| Compound | Space group | System | Theory | Remark | Result | experiment |
|---|---|---|---|---|---|---|
| TaW₂ReS₈ (tantalum tungsten rhenium sulfide) | P6̄m2, no. 187 | - | PBE+D3(BJ) | doubtful | largest local magnetic moment (spin contribution) 0.473 Bohr magnetons | - |
| Ca2TiRuO6 | Pmm2 | - | LDA | doubtful | net magnetic moment μ 0.01 Bohr magnetons per atom | - |
| ordered Ga₀.₇₅Al₀.₂₅N | Pm, no. 6 | under biaxial strain of -1% in the (001) plane | PBEsol | - | computed minimum direct band gap 2.452 eV | Ga0.75Al0.25N (alloy, P63mc): band gap = 3.95 eV (film, 106 nm, 300 K, spectroscopic ellipsometry) |
| ordered KBr₀.₅I₀.₅ | P4/mmm, no. 123 | - | PBE | - | formation enthalpy -1.63 eV atom⁻¹ | - |
| Sr₂NiTeO₆ | I4/m, no. 87 | - | HSE06 | not the ground state | net magnetic moment μ 0.20 Bohr magnetons per atom | - |
| WMo2ReSe8 | P-6m2 | - | PBE+D3(BJ) | doubtful: the average over energy may be far from the value at the Fermi level itself, and can even change the other way | DOS near EF (about ±0.4 eV) 0.256 states/eV per atom | - |
| ordered In₀.₅Ga₀.₅Sb | P3m1, no. 156 | - | PET-OMAD-S (machine-learned potential) | - | lowest Γ-point phonon frequency excluding acoustic modes (imaginary reported as negative) 24.33 cm-1 | - |
| Ba₂MnFeF₈ (barium manganese iron fluoride) | P2₁/m, no. 11 | - | PBE+U | - | formation enthalpy -3.47 eV atom⁻¹ | - |
| CaCeFe₂O₆ (calcium cerium iron oxide) | R32, no. 155 | - | PBEsol | - | formation enthalpy -2.27 eV atom⁻¹ | - |
| HfTa₂Mo₃C₆ (hafnium tantalum molybdenum carbide) | Pm, no. 6 | - | PET-OMat-S (machine-learned potential) | - | lowest Γ-point phonon frequency excluding acoustic modes (imaginary reported as negative) 33.12 cm-1 | - |
| SnPF | P-6m2 | - | PET-MAD-S 1.6 (machine-learned potential) | - | elastic stiffness c11 118.0 GPa; elastic stiffness c12 108.1 GPa; elastic stiffness c13 55.24 GPa; elastic stiffness c33 111.1 GPa; elastic stiffness c44 -22.62 GPa | - |
| Ba3Al2Pb2 | Immm | - | vdW-DF-C09 | - | V/N 35.5 Å^3/atom | - |
| LuBiTi2O6 | P4/mmm | at 4 GPa | LDA | - | V/N 11.2 Å^3/atom | - |
| NbW | R-3m | - | PET-OMAD-S (machine-learned potential) | - | energy relative to the P21/m phase 456.7 meV/atom | - |
| AuCuSnBi intermetallic | P3m1, no. 156 | - | PBEsol | - | DOS near EF (about ±0.2 eV) 0.438 states/eV per atom | - |
| Mg₂CdZnSe₄ (magnesium cadmium zinc selenide) | Pm, no. 6 | - | r2SCAN+D3(BJ) | - | formation enthalpy -1.11 eV atom⁻¹ | - |
| NaInSnO4 | Pmc21 | - | r2SCAN | doubtful | directionally averaged hole effective mass (harmonic mean) 1.737 m_e | - |
| Cs₃Cl₂Br | Immm, no. 71 | ε = -3.6% along [100], all other strain components zero | r2SCAN | - | electron effective mass 0.39 m_e | - |
| Ge₂Pb₃C₃Sn₂ | R3m, no. 160 | - | LDA | - | formation enthalpy 0.96 eV atom⁻¹ | - |
| GaAsP2Se6 | P21 | +2% biaxial strain in the (100) plane, other dimensions held | PBEsol | - | E_strained − E_unstrained 1.926 meV/atom; half-trace of the in-plane stress tensor (compression negative) 0.669 GPa | - |
| YScInN3 | P3m1 | +4.5% shear strain between [11-20] and [1-100] | PBEsol | - | directionally averaged hole effective mass (harmonic mean) 0.446 m_e | - |
| SnHfSi₂O₈ | Pm, no. 6 | Pm-type order, 44% pairs of dissimilar atoms | PBEsol | - | V/N 10.0 Å^3/atom | - |
| ordered InP₀.₅As₀.₅ | P3m1, no. 156 | under biaxial strain of +1% in the (0001) plane | PBEsol | - | V/N 27.1 Å^3/atom | - |
| Zr3N4 | I-43d | - | PBEsol | - | directionally averaged hole effective mass (harmonic mean) 1.246 m_e | - |